DFT results

Task: estimate the GGA-PBE result for rhombohedral Sb (R-3m, No. 166).
Answer: atomic volume 31.7 Å³ per atom
In the lab, it shows a volume of 30.20 Å³/atom (diffraction).